Formula & Symmetry & System & Functional & Remark & Result & experimental value \\
\hline
ordered Li$_{0.5}$Na$_{0.5}$PbBr$_{2.5}$Cl$_{0.5}$ & P1 & - & HSE06 & - & ΔE$_f$ -1.3 eV/atom & - \\
CoPt3 & R-3m & (10-10) surface, 7.8 Å film & PBEsol & - & work function Φ 5.4 eV & - \\
HfZr2TaN4 & P3m1 & neutral Hf vacancy, 32-atom cell, from the pure elements & mBEEF & doubtful: it includes the strain energy of another functional's geometry & energy of formation 2.3 eV & - \\
ordered GaAs$_{0.5}$Sb$_{0.5}$ & P1 & tin on the arsenic site (site 2 of 2), 1 in 8 & BEEF-vdW & - & energy of substitution 1.1 eV & - \\
CoNi$_2$Zn & I4/mmm & (100) surface plane, 7.1 Å film & HSE06 & doubtful: the cells may be in different spin or electronic states, so their differences needn't come from the stated change & DOS near E$_F$ (about ±0.2 eV) 0.306 states/eV per atom; spin polarisation of the electronic states near the Fermi level 18.32 %; maximum site-projected spin moment 2.053 Bohr magnetons & - \\
HfSSe & - & neutral antisite selenium on the hafnium sublattice (next to 2 S and 4 Se) in a sheet, 36-atom cell & LDA & - & ionization potential 6.2 eV & - \\
Hg & P6$_3$/mmc & substitutional cadmium impurity (site 1 of 2), 6.25% Cd & r2SCAN & - & cell parameter a 3.387 Å; c 10.79 Å; mean dopant-site bond length (CN = 12) 3.343 Å; relative change in mean atomic volume -3.341 % & - \\
In2Ga3P5 & C2 & - & r2SCAN & - & ΔE$_f$ -0.5 eV/atom & - \\
TiS3 & P21/m & Bi substituting for S (site 2 of 3), 1 in 24 & vdW-DF-cx & - & total spin moment m$_s$ of the cell 0.917 Bohr magnetons; maximum site-projected spin moment 0.224 Bohr magnetons & - \\
Zr$_3$MoRu$_2$Si$_3$ & Amm2 & (010) surface plane, 5.9 Å film & PBEsol & - & DOS near E$_F$ (about ±0.2 eV) 0.890 states/eV per atom & - \\
ordered GeS$_{0.25}$Se$_{0.75}$ & Pc & neutral missing germanium atom (site 2 of 4), 32-atom cell & EV93 & - & calculated largest eigenvalue gap in the neighborhood of the Fermi level 0.883 eV; calculated energy gap between occupied and unoccupied states 0.328 eV & GeS0.25Se0.75 (alloy, Pnma): band gap = 1.27 eV (nanostructure, diffuse reflectance) \\
A15 Nb3Al & Pm-3n & - & PBEsol & - & ΔE$_f$ -0.2 eV/atom & formation enthalpy = -77 kJ/mol, or -0.2 eV/atom (powder, 298 K, Knudsen effusion vapour pressure) \\
RbLuPo$_2$ & R$\bar{3}$m & - & PBEsol & doubtful: it relaxed to a cell whose proportions differ from the given one's by over 8% & bulk modulus 27 GPa & - \\
AsSeCl & C2/m & nanosheet, 2 layers & HSE06+D3 & - & calculated direct band gap 1.854 eV; harmonic mean of the directional hole effective masses 0.702 mₑ & - \\
VTaO4 & P21/c & (010) surface, 4.7 Å film & PBEsol+DMFT & - & largest lasting magnetic moment of any d shell in the paramagnetic regime 1.941 Bohr magnetons; largest equal-time local magnetic moment of any d shell 2.146 Bohr magnetons & - \\
HfZrTaS$_6$ & P3m1 & chromium on the tantalum site, 1 in 4 & HSE03 & doubtful & total spin moment m$_s$ of the cell 2.987 Bohr magnetons & - \\